DFT results

Task: estimate the MACE-MPA-0 (machine-learned potential) result for ordered SnS0.5Se0.125Te0.375 (space group C2/m).
Answer: volume per atom 28.2 Å³ per atom

Task: estimate the rVV10 result for C4N5S3 (space group P-1).
Answer: volume per atom 13.6 Å³ per atom
In experiments on it, the volume is 14.26 Å³/atom (293 K, diffraction).

Task: estimate the MACE-MPA-0 (machine-learned potential) result for IrRu4Ni3 (space group P2/m).
Answer: volume per atom 13.0 Å³ per atom

Q: What does SevenNet-l3i5 (machine-learned potential) give for Rb2CsRuF6 (space group Fm-3m)?
A: The volume per atom is 22.0 Å³ per atom.

Task: estimate the PET-OMat-S (machine-learned potential) result for Ta4CoNi3Si4 (space group Pmm2).
Answer: volume per atom 15.3 Å³ per atom

Task: estimate the DFT (r2SCAN) result for Cd2Hg2ZnSe5 (space group I-4m2) (+1% uniaxial strain along [001]).
Answer: volume per atom 27.9 Å³ per atom

Q: What does SevenNet-l3i5 (machine-learned potential) give for W5Mn (space group Cmmm)?
A: The volume per atom is 15.4 Å³ per atom.

Q: What does PET-OMat-S (machine-learned potential) give for Sn4GeS4Se (space group R3m)?
A: The volume per atom is 25.1 Å³ per atom.

Q: What does r2SCAN+D3(BJ) give for C20H20F6O4PS12 (space group P-1) (at p = 3 GPa)?
A: The volume per atom is 10.2 Å³ per atom.
Experimentally, C20H20F6O4PS12 (P-1) at ambient pressure has a volume of 12.20 Å³/atom (293 K, diffraction).

Task: estimate the DFT (PBEsol) result for Mn4Rh4Ir3RuSi4 (space group P-43m).
Answer: volume per atom 13.0 Å³ per atom

Q: What does DFT (PBEsol) give for Hf2N2Se (space group P6_3/mmc) (-0.8% (0001) biaxial strain)?
A: The volume per atom is 14.6 Å³ per atom.

Q: What does DFT (PBEsol) give for Ba2SrAl2SnO9 (space group P-3m1)?
A: The volume per atom is 12.3 Å³ per atom.

Task: estimate the rev-vdW-DF2 result for TiSe5 (space group Cmcm) (at p = 1 GPa).
Answer: volume per atom 23.4 Å³ per atom

Task: estimate the DFT (PBEsol) result for sphalerite-type CdSe (+1.5% uniaxial deformation along [111]).
Answer: volume per atom 28.2 Å³ per atom
Experimentally, unstrained CdSe (P63mc) has a volume of 28.05 Å³/atom (diffraction).

Q: What does GFN1-xTB (tight binding) give for ordered Si0.2Ge0.8 (space group R-3m) (at p = 4.5 GPa)?
A: The volume per atom is 22.6 Å³ per atom.

Q: What does GFN1-xTB (tight binding) give for Mo2S3 (space group P21/m) (+1.5% biaxial strain in the (001) plane) (remark: doubtful: it relaxed to a cell whose proportions differ from the given one's by over 8%)?
A: The volume per atom is 19.1 Å³ per atom.
Experiment gives unstrained Mo2S3 (P21/m) a volume of 16.48 Å³/atom (diffraction).